MACE-MPA-0 (machine-learned potential) gives orthorhombic Mg₂La₃In [No. 65] a heat of formation of -0.26 eV per atom.
RPA@r²SCAN predicts that orthorhombic ScAl₂GaN₄ [No. 65] has a heat of formation of -1.19 eV per atom.
PBEsol predicts that triclinic Ag₄In₄S₆TeSe [No. 1] has a heat of formation of -0.39 eV per atom.
BLYP gives lacunar spinel Ti₄GaS₈ a heat of formation of -1.36 eV per atom.
PBEsol gives monoclinic K₃Ag₂AuAs₂ [No. 13] a heat of formation of -0.38 eV per atom.
MACE-MPA-0+D3(BJ) (machine-learned potential) predicts that orthorhombic HfSe₂ [No. 29] has a heat of formation of -1.19 eV per atom.
LDA gives rhombohedral CoCuSn₆ [No. 148] a heat of formation of 0.12 eV per atom.
MACE-MPA-0 (machine-learned potential) predicts that tetragonal Mg₂TiHg [No. 123] has a heat of formation of -0.05 eV per atom.
PBEsol predicts that tetragonal LiRhSi₂ [No. 129] has a heat of formation of -0.46 eV per atom.
r2SCAN gives orthorhombic Ta₃Nb₃W₄Mo₄ [No. 65] a heat of formation of -0.06 eV per atom.
r²SCAN+D3(BJ) gives orthorhombic AgC₄N₃ [No. 46] a heat of formation of 0.44 eV per atom.
optB86b-vdW predicts that tetragonal AgInTe₂ [No. 122] (remark: doubtful: it includes the strain energy of another functional's geometry) has a heat of formation of -0.20 eV per atom. Experiment gives it a formation enthalpy of -115 kJ/mol (at 298 K, by electromotive force measurements).